First-principles data

At the SevenNet-l3i5+D3(BJ) (machine-learned potential) level, InS (indium monosulfide) [Fmm2] (remark: without LO-TO splitting) shows a highest phonon wavenumber at q = 0 (without LO–TO splitting) of 282 cm^-1. Experimentally, InS (Pnnm) has a highest zone-centre phonon of 317.6 cm⁻¹ (single crystal, 300 K, Raman scattering).
At the SOGGA11 level, Pd$_2$Ti [I4/mmm] (ε_[001] = -2%, uniaxial) (remark: without LO-TO splitting) shows a highest phonon wavenumber at q = 0 (without LO–TO splitting) of 200 cm^-1.